Calculated properties

PET-OMat-S (machine-learned potential) gives the (11-20) SrHgPb surface (space group P63mc, no. 186) (5.0 Å slab) an E_surf of 0.53 J m-2. ωB97X gives the neutral As_Ga defect (site 5 of 6) in Ga6P2AsSb3 (space group P1, no. 1) (supercell of 24 atoms) a theoretical width of the largest electronic gap close to EF of 4.325 eV and a theoretical HOMO-LUMO energy gap ΔEHL of 4.325 eV. DFT-r2SCAN predicts that the (10-10) surface of AuBi2Sb (space group R-3m) (6.2 Å film) has an E_surf of 0.38 J m-2. PET-MAD-S 1.6 (machine-learned potential) gives a neutral Al-on-As antisite (next to 1 Al and 3 In) in In4Al3As7 (space group Imm2) (28-atom cell, from the pure elements) an E_form of 2.94 eV. As measured, V (bcc, Im-3m) has a mean surface energy of 2.5 J/m². r2SCAN+D3(BJ)-ATM predicts that the (001) vanadium surface (space group Pm-3n, no. 223) (8.9 Å slab) has an E_surf of 3.15 J m-2. DFT-r2SCAN gives the (100) Co3Si surface (space group Pmmn, no. 59) (5.9 Å slab) a magnetization M of 1.16 μB per atom. DFT-PBEsol gives the neutral V_Se defect in Hf5Se4 (space group I4/m, no. 87) (hafnium-rich, 27 atoms/cell) an E_form of 1.81 eV. MS1 gives ordered Mg0.5Hg0.5Se (space group Cm, no. 8) a heat of formation of -0.78 eV per atom. DFT-r2SCAN predicts that MnFe3Sn2F12 (space group C2, no. 5) has a largest local spin magnetic moment μ_spin of 4.382 Bohr magnetons. mBEEF predicts that the Sb_Pb defect in PbSn2S3 (space group P-3m1, no. 164) (1 of 4 replaced) (remark: doubtful: it includes the strain energy of another functional's geometry) has a substitution energy E_sub of 1.45 eV. MACE-MPA-0 (machine-learned potential) predicts that Ti3CoZn2 (space group P4/mmm) has a heat of formation of -0.24 eV per atom. DFT-HSE06 gives the (100) Zr2Te surface (space group C2/m, no. 12) (7.6 Å slab) (remark: doubtful: it includes the strain energy of another functional's geometry) an E_surf of 0.88 J m-2. DFT-HSE06 gives the Hg_Na defect (site 2 of 2) in Na2CaSnBr6 (space group R3, no. 146) (1 of 6 replaced) a theoretical width of the largest electronic gap close to EF of 1.937 eV, a theoretical HOMO-LUMO energy gap ΔEHL of 1.077 eV, a net spin magnetization integrated over the cell of 1 Bohr magnetons and a largest local spin magnetic moment μ_spin of 0.427 Bohr magnetons. DFT-PBEsol gives BaSr2CaSb2O (space group I4mm, no. 107) a theoretical Eg of 0.80 eV. rVV10 predicts that the neutral v_Sn defect in VSnS3Te (space group P3m1, no. 156) (24-atom supercell, referenced to the pure elements) has an E_form of 4.68 eV. r2SCAN+SOC gives the neutral V_Zn defect (next to 7 Ga and 3 Zn) in LaZn5Ga7 (space group C2, no. 5) (26-atom supercell, referenced to the pure elements) (remark: doubtful) an E_form of -0.24 eV. EV93 predicts that the (001) surface of LiYS2 (space group I41/amd) (11.0 Å film) has an IP of 4.62 eV. DFT-r2SCAN gives U2O2Cl5 (space group Cmmm, no. 65) (remark: doubtful) a density of electronic states g(E) within roughly 0.4 eV on either side of the Fermi level of 0.579 states/eV per atom and a spin polarization near the Fermi level of 99.74 %. When ZnTe (F-43m) is measured, the band gap is 2.26 eV. DD-r2SCANH predicts that ZnTe (space group P-3m1) has a theoretical width of the largest electronic gap close to EF of 2.064 eV and a theoretical HOMO-LUMO energy gap ΔEHL of 2.064 eV. r2SCAN+SOC predicts that a neutral Nb vacancy (site 4 of 4) in Nb2WAlC2 (space group P3m1) (48-atom cell, from the pure elements) has an E_form of 4.07 eV. DFT-r2SCAN predicts that NiCoAl5 (space group P4/mmm, no. 123) has a unit-cell parameter a of 4.010 Å, a lattice parameter c of 6.109 Å, a mass per unit volume of 4.268 g/cm^3, an average distance from each atom to its closest neighbor of 2.470 Å and an average distance from Ni to its 12 nearest neighbors of 2.718 Å. DFT-HSE06 gives TiNiSi-type MnCoGe a theoretical Eg of 0.00 eV. Experimentally, Sb2OS2 (P-1) has a volume of 22.01 Å³/atom (diffraction). r2SCAN+D3(BJ) gives kermesite (antimony oxysulfide) (space group P-1, no. 2) an average volume per atom of 22.1 A^3/atom. r2SCAN+rVV10 predicts that the Mo_Si defect in copper metasilicate (space group Pmma, no. 51) (1 of 8 replaced) (remark: not the ground state) has a unit-cell parameter a of 8.254 Å, a b of 2.875 Å, a lattice parameter c of 4.771 Å, an average distance from the dopant site to its 4 nearest neighbors of 1.866 Å and a per-atom volume change ΔV/V0 of 1.071 %. SG4 predicts that the neutral V_Au defect (site 4 of 7) in Au14CuIn (space group Amm2, no. 38) (supercell of 32 atoms) has a density of electronic states g(E) within roughly 0.4 eV on either side of the Fermi level of 0.302 states/eV per atom. DFT-HSE06 gives ordered Rb0.5K0.5PbSb (space group Cm, no. 8) a theoretical Eg of 0.59 eV. SCAN+rVV10 predicts that the neutral V_Ge defect (next to 8 Ti and 2 W) in Ti4WGe3 (space group C2/c, no. 15) (supercell of 32 atoms) has a density of electronic states g(E) within roughly 0.4 eV on either side of the Fermi level of 0.798 states/eV per atom. DFT-PBEsol gives the (010) Co2Ag3Al3 surface (space group Cm, no. 8) (4.3 Å slab) a density of electronic states g(E) within roughly 0.2 eV on either side of the Fermi level of 0.701 states/eV per atom, a spin polarization near the Fermi level of -35.34 % and a largest local spin magnetic moment μ_spin of 1.724 Bohr magnetons. rVV10 predicts that a nanosheet of ordered Hf0.6Zr0.4S1.8Te0.2 (space group Cm, no. 8) (number of layers: 1) has a cleavage energy of 0.34 J m-2. rMS-RPBEl predicts that the Ge_C defect in TaMoC2 (space group P-3m1, no. 164) (1 of 18 replaced) has a density of electronic states g(E) within roughly 0.4 eV on either side of the Fermi level of 0.508 states/eV per atom. DFT-PBEsol gives Ti4Ta4W3 (space group C2/m, no. 12) (remark: without LO-TO splitting) a maximum zone-center phonon frequency (no LO-TO splitting) of 237 cm^-1. SOGGA predicts that the neutral V_Hf defect in ordered Hf0.5Ti0.5NiSi (space group Pmn21, no. 31) (24-atom supercell, referenced to the pure elements) (remark: doubtful: it includes the strain energy of another functional's geometry) has an E_form of 4.52 eV.